First-principles data

Q: What does HSEsol give for a 2D form of SnMgO$_{2}$ (uniaxial Δa/a$_{0}$ = +3%, with a the shortest lattice vector)?
A: The theoretical smallest direct gap is 3.870 eV.

Task: estimate the HSE06 result for NaLi$_{2}$CuTiSe$_{4}$ (space group P$\bar{4}$2m) (-3% biaxial strain in (001), no Poisson relaxation).
Answer: theoretical smallest direct gap 2.974 eV

As measured, unstrained Al2Se3 (defect wurtzite, P63mc) has a band gap of 3.1 eV (300 K).
Q: What does PBE+D4 give for aluminum selenide (space group R3) (+1.5% equibiaxial strain in (0001))?
A: The theoretical smallest direct gap is 1.048 eV.

Measurements on GaP (P63mc) find a band gap of 2.19 eV (nanostructure, film, 10 K, photoluminescence excitation).
Task: estimate the PBE0@PBE result for wurtzite GaP (space group P63mc) (-1.2% uniaxial strain along [11-20]).
Answer: theoretical smallest direct gap 2.718 eV

Q: What does PBEsol give for SnGe$_{2}$SiO$_{8}$ (space group Pmmm) (+0.75% equibiaxial strain in (001))?
A: The theoretical smallest direct gap is 1.123 eV.

Task: estimate the PBEsol result for GaAlAs2 (space group P3m1) (+2.4% biaxial strain in the (0001) plane).
Answer: theoretical smallest direct gap 0.709 eV

Q: What does r2SCANh give for Al5InN6 (space group P-3m1) (+3.6% shear strain between [1-100] and [0001])?
A: The theoretical smallest direct gap is 4.822 eV.

Task: estimate the HSE06@PBE result for In$_{4}$Al$_{2}$P$_{5}$Sb (space group Pm) (-4.5% [001] uniaxial strain, lateral dimensions fixed).
Answer: theoretical smallest direct gap 1.246 eV

Task: estimate the HSE06@PBE result for W$_{4}$S$_{3}$Se$_{5}$ (space group P3m1) (+1.5% axial strain in the [0001] direction).
Answer: theoretical smallest direct gap 1.424 eV

Task: estimate the HSE06@PBE result for Be$_{3}$Zn$_{3}$S$_{4}$Se$_{2}$ (space group Cm) (-0.5% axial strain in the [001] direction).
Answer: theoretical smallest direct gap 3.975 eV

Q: What does revTPSS give for AgScF$_{4}$ (space group P4/mmm) (under an applied pressure of 4 GPa)?
A: The theoretical smallest direct gap is 2.573 eV.

In experiments on SnO2 (P42/mnm), the band gap is 3.6 eV (0 K).
Task: estimate the HSE06@PBE result for rutile tin dioxide.
Answer: theoretical smallest direct gap 2.466 eV

Task: estimate the PBE0@PBE result for trigonal CdGeSb2Te5 (space group #156) (+2% biaxial strain in the (0001) plane) (remark: doubtful: the step to a band edge, which was taken from another method's bands, may not hold here).
Answer: theoretical smallest direct gap 0.989 eV

Q: What does RPBE give for Ge$_{3}$Si$_{3}$N$_{8}$ (space group R3) (+1.5% axial strain in the [0001] direction)?
A: The theoretical smallest direct gap is 2.900 eV.

Q: What does HSE06@PBE give for HfSiC2 (space group R3m)?
A: The theoretical smallest direct gap is 2.122 eV.

Q: What does GLLB-SC give for Li2O (space group Fm-3m)?
A: The theoretical smallest direct gap is 8.965 eV.

Task: estimate the HSE03 result for SnGeO$_{4}$ (space group Cmmm).
Answer: theoretical smallest direct gap 2.154 eV

Q: What does r2SCAN+rVV10 give for In$_{2}$ClI (space group Amm2)?
A: The theoretical smallest direct gap is 1.450 eV.

Task: estimate the rev-vdW-DF2 result for Sr2TiSnO6 (space group P4/mmm).
Answer: theoretical smallest direct gap 3.068 eV

Task: estimate the HSE06 result for CaBrCl (space group P2/m) (+1.2% biaxial strain in the (001) plane).
Answer: theoretical smallest direct gap 6.262 eV

Q: What does PBE give for lutetium scandate (space group P3m1)?
A: The theoretical smallest direct gap is 4.267 eV.

Q: What does PBEsol give for β-Zn2V2O7 (space group C2/m) (-3.6% uniaxial strain along [100], other dimensions held)?
A: The theoretical smallest direct gap is 2.001 eV.

Task: estimate the LAK result for HgCd$_{2}$S$_{2}$Se (space group P3m1) (-2.4% equibiaxial strain in (0001)).
Answer: theoretical smallest direct gap 0.702 eV

Q: What does HSE06@PBE give for Ag$_{5}$Cl$_{3}$I$_{2}$ (space group Immm) (+1% equibiaxial strain in (001))?
A: The theoretical smallest direct gap is 1.871 eV.

Q: What does PBEsol give for LaYAl$_{2}$O$_{6}$ (space group R32)?
A: The theoretical smallest direct gap is 4.593 eV.

Q: What does HSE06 give for GaY$_{3}$N$_{4}$ (space group P$\bar{4}$3m)?
A: The theoretical smallest direct gap is 1.479 eV.

Q: What does PW91 give for a 2D form of Mo$_{3}$S$_{5}$Se?
A: The theoretical smallest direct gap is 1.772 eV.

Q: What does PBEsol+D3(BJ) give for InAl$_{3}$P$_{4}$ (space group Pm)?
A: The theoretical smallest direct gap is 1.656 eV.

Experimentally, unstrained MoTe2 (P63/mmc) has a smallest direct gap of 1.06 eV (spectroscopic ellipsometry).
Q: What does HSE06@PBE give for 2H-molybdenum ditelluride (space group P6$_{3}$/mmc) (-2% axial strain in the [11$\bar{2}$0] direction)?
A: The theoretical smallest direct gap is 1.477 eV.

Q: What does revPBE give for PZT 50/50 (space group P4mm) (-1% axial strain in the [110] direction)?
A: The theoretical smallest direct gap is 2.069 eV.

Q: What does PBE+D3 give for Mg$_{3}$Zn$_{4}$S$_{2}$Se$_{5}$ (space group R3m) (+2.25% [1$\bar{1}$00]/[0001] shear strain)?
A: The theoretical smallest direct gap is 1.382 eV.

Q: What does B3LYP give for BiPO4 (space group P21/c) (on the lattice of BiAsO4)?
A: The theoretical smallest direct gap is 5.431 eV.